GFN1-xTB (tight binding) run on ordered Si0.5Sn0.5 in Imm2, #44 finished: cell volume per atom = 28.7 A^3/atom
DFT-r2SCAN run on SnGe2 in Imm2, #44 finished: cell volume per atom = 26.7 A^3/atom
MACE-MPA-0 (machine-learned potential) run on Ba3In2O6 in I4/mmm finished: cell volume per atom = 18.1 A^3/atom [measured: volume = 17.33 Å³/atom (diffraction)]
DFT-r2SCAN run on HfPd2P2 in P-3m1, #164 finished: cell volume per atom = 16.4 A^3/atom
DFT-HSE06 run on ZrIrCu in Cmcm, #63, under 15 GPa pressure finished: cell volume per atom = 15.2 A^3/atom
vdW-DF2 run on Ba2Cd6BiSb in Amm2, #38 finished: cell volume per atom = 34.5 A^3/atom
r2SCAN+D3(BJ) run on PS2 in P2_1, #4 finished: cell volume per atom = 22.3 A^3/atom
DFT-r2SCAN run on VRh in P2/m, #10, under biaxial strain of +2% in the (001) plane finished: cell volume per atom = 13.7 A^3/atom [measured: unstrained VRh (P4/mmm): volume = 13.58 Å³/atom (diffraction)]